Calculated properties

* Mn$_{4}$VO$_{5}$ [C2/m, #12]: r2SCAN+U magnetic moment 0.0 μB/atom
* LiZnNiF$_{6}$ [Pc, #7]: r2SCAN+U calculated bandgap energy 0.9 eV
* Ta$_{4}$Be$_{2}$C$_{3}$N$_{3}$ [R$\bar{3}$m, #166]: r²SCAN ρ 11.08 g/cc, energy above the convex hull of competing phases 135 meV atom⁻¹, cohesive energy of the solid 7.23 eV atom⁻¹, D(E$_{F}$) 0.22 per eV per atom
* antimony pentoxide (Sb$_{2}$O$_{5}$) [P$\bar{1}$, #2]: r²SCAN volume per atom 16 A^3/atom [experiment: Sb2O5 (C2/c): volume = 11.37 Å³/atom (diffraction)]
* NaH$_{2}$P$_{3}$O$_{6}$F$_{6}$ [Cmc2$_{1}$, #36]: r2SCAN+rVV10 volume per atom 14 A^3/atom
* SbCH$_{3}$Cl$_{2}$ [P2$_{1}$/m, #11]: r2SCAN+D4 formation energy from the elements -0.5 eV atom⁻¹
* BaPd4Ge4 [I4/m]: r²SCAN calculated bandgap energy 0.0 eV
* K2ReCl6 [P4/mmm]: HSE06 formation energy from the elements -1.2 eV atom⁻¹ [experiment: K2ReCl6 (Fm-3m): formation enthalpy = -1310.4 kJ/mol (298 K)]